Calculated properties

When Al3Cu3NbW (#99) is calculated with PET-OMAD-S (machine-learned potential), the G_Hill is 66.54 GPa, the Young's modulus E in the Hill approximation is 173.7 GPa, the single-crystal elastic constant C11 is 205.9 GPa, the single-crystal elastic constant C12 is 135.7 GPa, the single-crystal elastic constant C13 is 110.5 GPa and the single-crystal elastic constant C33 is 213.0 GPa.
When SnGe (#156) (+0.75% (11-20) biaxial strain) is calculated with HISS, the atomic volume is 28.1 Å^3/atom.
When Mg2Ca2Sr2AsP3 (#8) (+0.75% shear deformation between [001] and [010]) is calculated with GGA-PBEsol (remark: without LO-TO splitting), the highest optical phonon frequency at Γ is 345 1/cm.
We ran LDA on Ga2Ru2YC (#123) and found that its near-Fermi-level density of states (DOS, window half-width ≈ 0.2 eV) is 0.522 states/eV per atom.
We ran revTPSS on CoNiTa4 (#97) (uniaxial strain ∥ [001]: +1.5%) and found that its theoretical VBM–CBM gap is 0.00 eV.
When ZnIr2Hf (#225) is calculated with HISS, the near-Fermi-level density of states (DOS, window half-width ≈ 0.2 eV) is 0.043 states/eV per atom.
We ran LAK on Rh2MoMg (#123) (remark: doubtful: it includes the strain energy of another functional's geometry) and found that its ΔH_f is -0.29 eV/atom.
When Rh2Ta (#65) (-0.8% (001) biaxial strain) is calculated with r²SCAN (remark: without LO-TO splitting), the highest optical phonon frequency at Γ is 240 1/cm.
When GaCl2I (#2) (pressure: 2 GPa) is calculated with MACE-MPA-0+D3(BJ) (machine-learned potential), the atomic volume is 28.0 Å^3/atom.
We ran PET-OMat-S (machine-learned potential) on SrMgLa2 (Pmm2) and found that its G_Hill is 9.99 GPa, its Young's modulus E in the Hill approximation is 25.64 GPa, its Poisson's ratio from the Hill-averaged bulk and shear moduli is 0.284, its polycrystalline P-wave velocity is 2.746 km s⁻¹, its polycrystalline shear wave velocity is 1.509 km s⁻¹ and its Debye characteristic temperature from elastic data is 150.4 K.
When MoHfSe2Te2 (#187) is calculated with HSE06, the near-Fermi-level density of states (DOS, window half-width ≈ 0.2 eV) is 0.237 states/eV per atom.
Measurements on Zr2Se (Pnnm) find a volume of 19.91 Å³/atom (diffraction). We ran WC on Zr2Se (#194) and found that its atomic volume is 21.2 Å^3/atom.